We ran DFT (PBEsol) on the (001) surface of Sr3AgIn (Cmcm) (11.3 Å film) and found that its E$_{vac}$ − E$_F$ is 2.92 eV. When GeHfRu$_2$(110) surface (Fm$\bar{3}$m, #225) (4.4 Å film) is calculated with DFT (PBEsol), the E$_{vac}$ − E$_F$ is 4.25 eV. We ran r2SCAN+SOC on BiMoTi$_4$(100) surface (C2/m, #12) (14.3 Å film) and found that its E$_{vac}$ − E$_F$ is 3.58 eV. When the (10-10) surface of RhB (P63/mmc) (11.6 Å film) is calculated with DFT (PBEsol), the E$_{vac}$ − E$_F$ is 4.49 eV. When AsGa$_3$NSb(100) surface (Imm2, #44) (3.7 Å film) is calculated with r2SCAN+SOC, the E$_{vac}$ − E$_F$ is 4.49 eV. When a (11-20) film of YbZnSn (about 9 Å thick, with Pb for the outermost Sn) is calculated with HSEsol, the E$_{vac}$ − E$_F$ is 3.81 eV. We ran HISS on the (001) surface of HfZrCuSi4 (Cmcm) (9.1 Å film) and found that its E$_{vac}$ − E$_F$ is 4.47 eV. When Co(0001) surface (P6/mmm, #191) (4.0 Å film) is calculated with r2SCAN meta-GGA, the E$_{vac}$ − E$_F$ is 4.88 eV. When Co (hcp, P63/mmc) is measured, the work function is 5.1 eV ((0001) face, 300 K, photoemission). When Ga substituting for W in a sheet of WSeTe (25% Ga) is calculated with r2SCAN+SOC (remark: doubtful), the E$_{vac}$ − E$_F$ is 5.29 eV. We ran HSE06 hybrid DFT on Al$_2$Au$_2$Zn(010) surface (Pmmn, #59) (10.8 Å film) and found that its E$_{vac}$ − E$_F$ is 4.61 eV. When Pt$_4$RuW$_5$(101) surface (P4/mmm, #123) (10.8 Å film) is calculated with HSE06 hybrid DFT, the E$_{vac}$ − E$_F$ is 4.99 eV. When a two-dimensional crystal of MnS$_2$ is calculated with DFT (PBEsol), the E$_{vac}$ − E$_F$ is 5.69 eV. When the (110) surface of TiCu2Al (Fm-3m) (8.4 Å film) is calculated with r2SCAN+D3(BJ), the E$_{vac}$ − E$_F$ is 4.63 eV. We ran DFT (PBEsol) on a film, in (110) orientation, of Al$_4$Ni$_3$Ru$_2$Ti (about 8 Å thick, with Ag for the outermost Al) and found that its E$_{vac}$ − E$_F$ is 4.79 eV. We ran DFT-LDA on the (110) surface of NbRuCu (I4mm) (11.4 Å film) and found that its E$_{vac}$ − E$_F$ is 4.66 eV. We ran MS-B86bl on a (10-10) film of ScInTe2 (about 11 Å thick (on the ordered crystal's own axes), with Tl for the outermost In) and found that its E$_{vac}$ − E$_F$ is 3.40 eV. We ran r2SCAN meta-GGA on the (110) surface of CaLaCuGa (F-43m) (5.1 Å film) and found that its E$_{vac}$ − E$_F$ is 3.01 eV. We ran r2SCAN meta-GGA on a film, in (110) orientation, of MgTiZn$_2$ (about 9 Å thick, with Cd for the outermost Mg) and found that its E$_{vac}$ − E$_F$ is 4.67 eV. We ran v2-sregTM on Al$_3$Ge$_2$Mg$_3$Pt(10$\bar{1}$0) surface (P$\bar{6}$2m, #189) (11.7 Å film) and found that its E$_{vac}$ − E$_F$ is 3.91 eV. When the (11-20) surface of HfZrB4 (P6/mmm) (6.3 Å film) is calculated with r2SCAN+SOC, the E$_{vac}$ − E$_F$ is 4.14 eV. We ran HSE06 hybrid DFT on NbSc$_2$Si$_2$(100) surface (P4/mbm, #127) (13.7 Å film) and found that its E$_{vac}$ − E$_F$ is 3.55 eV. When the (110) surface of Hf5Mn4Ga (P4/mmm) (4.5 Å film) is calculated with HSE06 hybrid DFT, the E$_{vac}$ − E$_F$ is 4.29 eV. When a film, in (100) orientation, of NiSi$_2$Ti (about 11 Å thick (on the ordered crystal's own axes)) is calculated with DFT (PBEsol), the E$_{vac}$ − E$_F$ is 4.52 eV. When Ba$_2$NiPt(11$\bar{2}$0) surface (R3m, #160) (8.6 Å film) is calculated with DFT (PBEsol), the E$_{vac}$ − E$_F$ is 2.57 eV. We ran r2SCAN+D3(BJ) on I on the S site (IS) (next to 2 Cu and 2 Zr) in a sheet of Cu$_2$S$_3$Zr (1 in 18) (remark: doubtful) and found that its E$_{vac}$ − E$_F$ is 4.55 eV. We ran r2SCAN+SOC on the (10-10) surface of TaMoSi (P-62m) (11.9 Å film) and found that its E$_{vac}$ − E$_F$ is 4.48 eV. When the (10-10) surface of BaAu5 (P6/mmm) (16.0 Å film) is calculated with r2SCAN+rVV10, the E$_{vac}$ − E$_F$ is 4.53 eV. When the (001) surface of La2NiAgZn (P21/m) (6.9 Å film) is calculated with SG4, the E$_{vac}$ − E$_F$ is 2.84 eV. When Ge$_2$Pd$_2$U(100) surface (I4/mmm, #139) (6.1 Å film) is calculated with DFT (PBEsol) (remark: not the ground state), the E$_{vac}$ − E$_F$ is 4.16 eV. We ran DFT (PBEsol) on perovskite CuF$_3$Rb(100) surface (I4/mcm, #140) (5.9 Å film) and found that its E$_{vac}$ − E$_F$ is 6.02 eV. We ran DFT (PBEsol) on a (010) film of Rh3CuZn2 (about 13 Å thick ({110} on the underlying cubic axes), with Ag for the outermost Cu) and found that its E$_{vac}$ − E$_F$ is 4.97 eV. We ran DFT (PBEsol) on Bi$_2$PdY(100) surface (P4/nmm, #129) (9.2 Å film) and found that its E$_{vac}$ − E$_F$ is 3.87 eV.